Computed values

1. monoclinic In$_3$GaTe$_2$Se$_2$ in C2, #5: r²SCAN (remark: doubtful: it includes the strain energy of another functional's geometry) E$_{form}$ -0.45 eV atom⁻¹
2. cubic Mg$_3$ZnS$_4$ in Pm$\bar{3}$m, #221, neutral zinc self-interstitial (Zn$_{i}$), 32 atoms per supercell, pure elements as reference: PBE ΔE$_f$ 2.04 eV
3. orthorhombic Sb$_2$S$_2$BrI in Pmn2$_1$, #31: r2SCAN+rVV10 (remark: doubtful: it includes the strain energy of another functional's geometry) E$_{form}$ -0.59 eV atom⁻¹
4. GaAl5P6 in Cm, neutral Al vacancy (site 2 of 5), 36-atom cell, from the pure elements: PBEsol (remark: doubtful) ΔE$_f$ 5.13 eV
5. tetragonal ScInN$_2$ in P4/mmm, #123: HSE06 calculated lowest direct bandgap 1.782 eV
6. tetragonal LaMn$_2$Si$_2$ in I4/mmm, #139: PET-OMat-S (machine-learned potential) volume per atom 17.1 Å3/atom [observed: volume = 18.03 Å³/atom (diffraction)]
7. cubic TaRu$_3$ in Pm$\bar{3}$m, #221: PBE DOS within ~0.4 eV of E$_F$ 1.068 states/eV per atom
8. Hf2S in P63/mmc, (10-10) surface, 11.6 Å film: PBEsol workfunction 3.98 eV
9. trigonal NbWCN in P3m1, #156, (11$\bar{2}$0) face, 8.7 Å thick layer: PBEsol surface formation energy 3.55 J/m^2
10. Al$_2$TeSe, 2D sheet: HSE06@PBE (remark: doubtful) ionisation energy 5.52 eV
11. monoclinic Ge$_5$Si$_3$ in Cm, #8, neutral germanium monovacancy (VGe) (site 1 of 5), 32-atom host supercell: LDA calculated ε(lowest unoccupied) − ε(highest occupied) 0.000 eV
12. Sm in R-3m, (0001) surface, 6.1 Å film: PBE DOS within ~0.2 eV of E$_F$ 7.375 states/eV per atom, spin polarization around the Fermi energy 84.29 %, maximum local spin moment 5.719 μ_B